We ran DFT (r2SCAN) on As1 S1 U1 [P4/nmm, tetragonal] (remark: doubtful) and found that its Hill-averaged shear modulus GH is 57.12 GPa, its VRH Young's modulus is 140.9 GPa, its C11 is 162.2 GPa, its C12 is 76.35 GPa, its C13 is 42.24 GPa and its C33 is 152.6 GPa.
We ran DFT (r2SCAN) on Pd1 Pt1 Rh1 W1 [P4mm, tetragonal] and found that its calculated density is 16.37 g/cc, its mean distance to the closest neighbouring atom is 2.704 angstrom, its unit-cell edge length a is 2.762 angstrom, its cell length c is 7.818 angstrom and its mean bond length between the W site and its 12 nearest neighbours is 2.720 angstrom.
We ran hybrid DFT (HSE06) on Ti2VCN2 [I4mm] (at 8 GPa) and found that its density of electronic states g(E) within roughly 0.4 eV on either side of the Fermi level is 0.333 states/eV per atom.
We ran DFT (PBEsol) on Li8 Sn1 [I4/mmm, tetragonal] and found that its cell volume per atom is 18.8 A^3/atom.
We ran DFT (PBEsol) on Cu3NbSeTe3 [R3m] and found that its unit-cell edge length a is 8.145 angstrom, its cell length c is 10.19 angstrom, its calculated density is 6.341 g/cc and its mean distance to the closest neighbouring atom is 2.487 angstrom.
We ran DFT (r2SCAN) on Cr3Si-type trimolybdenum silicide (+1.5% (001) biaxial strain) (remark: doubtful) and found that its density of electronic states g(E) within roughly 0.2 eV on either side of the Fermi level is 0.482 states/eV per atom.
We ran DFT (PBEsol) on Cu1 Ga1 Mn1 S3 [P1, triclinic] (+−+− spin arrangement) and found that its mean distance to the closest neighbouring atom is 2.276 angstrom.
Experimentally, AgBiSe2 (R-3m) has a volume of 24.77 Å³/atom (diffraction). We ran DFT-LDA on silver bismuth selenide (AgBiSe2) [R3m, rhombohedral] and found that its cell volume per atom is 28.8 A^3/atom.
When Sr2NF [Fd-3m] is calculated with DFT (PBEsol), the me* is 0.34 mₑ.
We ran BLYP+D3(BJ) on Ag1 Al4 Au3 O8 [R-3m, rhombohedral] and found that its formation energy per atom is -2.14 eV atom⁻¹.
When Hf1 Pt1 Se6 Sn1 [P3m1, trigonal] is calculated with SevenNet-0 (machine-learned potential) (remark: doubtful: it includes the strain energy of another functional's geometry), the formation energy per atom is -0.69 eV atom⁻¹.
When Mg4Zn3O7 [R3m] (-4.5% biaxial strain in the (11-20) plane, other dimensions held) is calculated with rigid-ion Morse (force field), the E_strain is 58.23 meV atom⁻¹ and the mean in-plane stress σ∥ (positive = tensile) is -25.06 GPa.
Experimentally, CoNi (Fm-3m) has an ordered moment of 1.8 μB (for Co, neutron diffraction). We ran SCAN on CoNi [C2/m] and found that its density of electronic states g(E) within roughly 0.2 eV on either side of the Fermi level is 0.846 states/eV per atom, its Fermi-surface average of vF is 3.393 10⁵ m/s, its near-EF spin polarization is -69.62 % and its maximum local spin moment is 1.939 μ_B.
We ran rev-vdW-DF2 on At2 Ge1 Sc2 [R-3m, rhombohedral] (-3% (0001) biaxial strain) and found that its density of electronic states g(E) within roughly 0.2 eV on either side of the Fermi level is 0.232 states/eV per atom, its E_strain is 16.13 meV atom⁻¹ and its mean in-plane stress σ∥ (positive = tensile) is -2.901 GPa.
We ran hybrid DFT (HSE06) on In2Al2BP5 [Cm] and found that its cell volume per atom is 20.2 A^3/atom.
We ran r2SCAN+SOC on Ga1 Ge1 Pt6 [I-42m, tetragonal] (-1.6% (001) biaxial strain) and found that its density of electronic states g(E) within roughly 0.2 eV on either side of the Fermi level is 0.578 states/eV per atom.
We ran DFT-LDA on C2 O6 Sr1 Zn1 [R-3, rhombohedral] and found that its hole conductivity effective mass (directional harmonic mean) is 2.590 mₑ.
When K1 S1 Sc1 Se1 [R3m, rhombohedral] is calculated with DFT (PBEsol), the Debye temperature from elastic wave velocities is 345.4 K.
We ran B3PW91 on Bi2 Cd1 K2 Rb2 [R-3m, rhombohedral] and found that its theoretical band gap is 1.26 eV.
We ran RS-DDH+SOC on Bi1 Cs1 Ge1 I6 [P312, trigonal] and found that its theoretical band gap is 2.79 eV.
When Au1 Cs5 O2 Te1 [P4/mmm, tetragonal] is calculated with DFT (PBEsol) (remark: doubtful), the hole conductivity effective mass (directional harmonic mean) is 1.665 mₑ.
We ran r2SCAN+SOC on Pb1 Se3 Sn1 Zn1 [I4mm, tetragonal] and found that its density of electronic states g(E) within roughly 0.2 eV on either side of the Fermi level is 0.099 states/eV per atom.
We ran DFT (r2SCAN) on As2 Au2 Ba1 [P21/m, monoclinic] and found that its formation energy per atom is -0.63 eV atom⁻¹.
Experimentally, unstrained Ba1 Cu1 Fe1 Lu1 O5 (P4mm) has a volume of 12.58 Å³/atom (diffraction). When Ba1 Cu1 Fe1 Lu1 O5 [P4mm, tetragonal] (-0.75% strain applied along the [110] axis) is calculated with MACE-MPA-0 (machine-learned potential) (remark: not the ground state), the cell volume per atom is 13.4 A^3/atom.
When Co3 Ni2 Pt1 W2 [Pmm2, orthorhombic] is calculated with MACE-MPA-0 (machine-learned potential), the lowest q = 0 optical phonon frequency ν_opt (minus sign if imaginary) is 90.28 cm^-1.
When Ta2MnRu3 [P4/mmm] is calculated with PET-OMat-S (machine-learned potential), the Hill-averaged shear modulus GH is 88.24 GPa, the VRH Young's modulus is 232.9 GPa, the C11 is 339.1 GPa, the C12 is 206.9 GPa, the C13 is 144.0 GPa and the C33 is 291.1 GPa.
We ran DFT (r2SCAN) on Ag2Zn2AlGaSe6 [P1] and found that its bulk modulus is 60 GPa.
We ran DFT (PBEsol) on Al3 Au2 Hf1 Pt1 Zr2 [Amm2, orthorhombic] (-4.5% biaxial (001) strain at constant perpendicular cell length) and found that its R(589 nm) is 51.73 %, its index of refraction at 589 nm is 3.344, its extinction coefficient κ (λ = 589 nm) is 2.973, its index of refraction at 193 nm is 1.823 and its extinction coefficient κ (λ = 193 nm) is 2.072.
We ran DFT (PBEsol) on B1 Pb1 Zr2 [R-3m, rhombohedral] (cell parameters taken from Zr2GaB) and found that its density of electronic states g(E) within roughly 0.2 eV on either side of the Fermi level is 0.367 states/eV per atom.
We ran HISS on Hf1 Nb2 Ru6 Ta3 [P4mm, tetragonal] and found that its cell volume per atom is 15.8 A^3/atom.
We ran DFT (PBEsol) on Bi2 Cd1 O4 [C2/m, monoclinic] and found that its transverse wave speed cT in a polycrystalline solid is 1.582 km s⁻¹ and its Debye temperature from elastic wave velocities is 210.8 K.
When Ca4Co3Ir3Pb2 [R-3m] (+1% biaxial strain in the (0001) plane) is calculated with SevenNet-0 (machine-learned potential), the cell volume per atom is 19.5 A^3/atom.